C4 Co1 Hg1 N4 Se4 [I-4] by LDA → highest spin moment of any atom 2.409 μB
Cd1 F6 Mo1 [R-3], biaxially strained by +1.6% in the (0001) plane, cell otherwise fixed by HSE06 (remark: doubtful: it relaxed to a cell whose proportions differ from the given one's by over 8%) → highest spin moment of any atom 1.290 μB, ΔE vs. the undeformed cell 0.426 meV/atom, direction-averaged in-plane stress σ_ip (positive for tension) 0.308 GPa
wurtz-stannite Cu2FeSiS4, ↑↑ spin arrangement by TM → highest spin moment of any atom 3.135 μB [expt.: Cu2FeSiS4 (Pmn21): ordered moment 2.9 μB (for Fe, 2 K, neutron powder diffraction)]
Cd1 Mn1 S1 Se1 [Pmm2], ferromagnetic (110) planes stacked antiferromagnetically by revPBE0 → highest spin moment of any atom 4.383 μB
Mo1 S4 Se2 Sn2 [C2/m] by HSE06 → highest spin moment of any atom 1.761 μB
Mg1 Mn1 O3 [Cmcm] by PBEsol+U (remark: not the ground state) → highest spin moment of any atom 2.695 μB [expt.: Mg1 Mn1 O3 (R-3): ordered moment 2.527 μB (for Mn, 3 K, powder neutron diffraction)]
Fe1 Mg1 Sn1 [P4/nmm], 90° spin-spiral state by WC → highest spin moment of any atom 2.087 μB, ΔE vs. the FM-start solution 56.52 meV per Fe atom
Ba1 Cr1 Li2 O4 [I-42m], ↑↑ spin arrangement by PBEsol+U → highest spin moment of any atom 1.539 μB
Fe3 La1 O9 Sr2 [P-3m1], -0.5% (0001) biaxial strain by HSE06 → highest spin moment of any atom 3.893 μB [expt.: unstrained Fe3 La1 O9 Sr2 (P-3c1): ordered moment 3.28 μB (for Fe, 5 K, neutron powder diffraction)]
Cs2LiCrH6 [P-3m1], spins ferromagnetic by vdW-DF2 → highest spin moment of any atom 2.665 μB
AgCoF4 [Cmmm] by HSE06 → highest spin moment of any atom 3.247 μB
Cl6 Li2 Re1 [P-31m] by LDA (remark: not the ground state) → highest spin moment of any atom 1.689 μB, G_H 12.24 GPa, Hill Young's modulus E_H 31.09 GPa, single-crystal elastic constant C11 57.23 GPa, single-crystal elastic constant C12 14.86 GPa, single-crystal elastic constant C13 8.39 GPa
Ni4SnSiO8 [F-43m], spins up-up-down-down by LDA → highest spin moment of any atom 1.479 μB, energy relative to the FM-initialized state 21.93 meV per Ni atom
NaAc2RuSe6 [Fm-3m] by PBEsol+SOC (remark: not the ground state) → highest spin moment of any atom 0.819 μB, magnitude of the largest atomic orbital magnetic moment 0.003 μB
Cu1 F4 Na2 [P2_1/c], +2.4% (010) biaxial strain by rSCAN → highest spin moment of any atom 0.758 μB
MgMnSe2 [P-4m2], at 3 GPa by r²SCAN → highest spin moment of any atom 4.286 μB
C6H6Cl6FeO9Ru2 [P-1], at 0.5 gigapascals by HSE06 → highest spin moment of any atom 3.551 μB
Ag2CoSnS4 [I-4] by HSE06 → highest spin moment of any atom 2.575 μB
Nd1 O1 Si1 [C2/m] by HISS (remark: not the ground state) → highest spin moment of any atom 2.865 μB
Br6 K2 U1 [Fm-3m] by TM → highest spin moment of any atom 2.111 μB
Ir1 Li2 Na2 O4 [C2/m] by PBEsol → highest spin moment of any atom 0.504 μB
Cu2Cr3SbSe8 [R-3m], spins up-up-down by PBEsol → highest spin moment of any atom 2.710 μB, ΔE relative to the FM-initialised state 47.08 meV per Cr atom, N(E) within ~0.4 eV of E_F 0.347 states/eV per atom, spin polarization ratio near the Fermi energy 10.13 %
Sr2IrO4 [P4/mmm], -3% biaxial strain in the (100) plane by HLE16 → highest spin moment of any atom 1.611 μB [expt.: unstrained Sr2IrO4 (single-layer Ruddlesden-Popper, tetragonal, I41/acd): ordered moment 0.29 μB (for Ir, neutron powder diffraction)]
Fe1 Ga1 I6 [Cm] by HSE06+D3 → highest spin moment of any atom 3.828 μB